Crystal & Space group & Method & Remark & net magnetization [μB per atom] & measured \\
\hline
Ba3BiAs & Pnma, orthorhombic & r2SCAN & - & 0.00 & - \\
CdPoO3 & Pna2_1, orthorhombic & r2SCAN+rVV10 & - & 0.00 & - \\
CsAu3Te2 & P-3m1 & HSEsol & - & 0.00 & - \\
ZrPtPb & F-43m & PBE & - & 0.00 & - \\
K2CdSiS4 & C2, monoclinic & HSEsol & - & 0.00 & - \\
CsRbV2H6 & P-6m2, hexagonal & r2SCAN+rVV10 & - & 0.00 & - \\
Li2CrO3 & C2/m & r2SCAN & - & 0.00 & - \\
CuBe3 & P-4m2, tetragonal & PBE & - & 0.00 & - \\
SrLaZnInSe5 & Cmc2_1, orthorhombic & r2SCAN+rVV10 & - & 0.00 & - \\
Sr2MgCoO6 & Fm-3m, cubic & r2SCAN & - & 0.30 & - \\
Cs2PdCl6 & I4/mmm & r2SCAN+rVV10 & - & 0.00 & - \\
CuVS2 & P6_3mc, hexagonal & r2SCAN & - & 0.00 & - \\
Mn2FeSbO6 & R3, rhombohedral & PBE & - & 0.50 & Mn2FeSbO6 (ilmenite-type, Fe/Sb disordered, R-3): saturation moment per atom = 0.435 μB (ceramic, 10 K, SQUID magnetometry) \\
La3Au3PbSn2 & P6_3mc, hexagonal & r2SCAN & - & 0.00 & - \\
Cs2InIO6 & Fm-3m, cubic & r2SCAN+rVV10 & - & 0.00 & - \\
calcium fluoroberyllate & I4_1/a, tetragonal & PBE & - & 0.00 & - \\
Co2VO5 & C2/c, monoclinic & HSE06 & - & 0.00 & - \\
TiNbRu2 & P4/mmm, tetragonal & PBE & - & 0.00 & - \\
Li5TaO5 & C2/m, monoclinic & r2SCAN & - & 0.00 & - \\
La3YN2Te3 & Cm, monoclinic & r2SCANh & - & 0.00 & - \\
cesium hexafluoroniobate & F-43m, cubic & HSE06 & - & 0.00 & - \\
Nb3Co4Si4 & Immm, orthorhombic & PBE & - & 0.00 & - \\
Li2MgW2O8 & P-1, triclinic & r2SCAN & - & 0.00 & - \\
Co9P & P4/m & r2SCAN & - & 1.61 & - \\
Ba4(Se2)(SeH)2F4 & I4/mmm, tetragonal & r2SCAN+rVV10 & - & 0.00 & - \\
LiGdMgSn & F-43m & r2SCAN & - & 0.00 & - \\
MnAuF6 & P-1, triclinic & r2SCAN+U & - & 0.00 & - \\
LiYTeSe & R3m, rhombohedral & r2SCAN & - & 0.00 & - \\
Rb3HgF5 & C2/c, monoclinic & r2SCAN+rVV10 & - & 0.00 & - \\
Cr3Si11O16Se9 & C2/m, monoclinic & r2SCAN+rVV10 & - & 0.00 & - \\
TiCoB & Pmma, orthorhombic & r2SCAN & - & 0.00 & - \\
Ca2Ni3F12 & P312 & r2SCAN+U & the magnetic order is undecided & 0.24 & - \\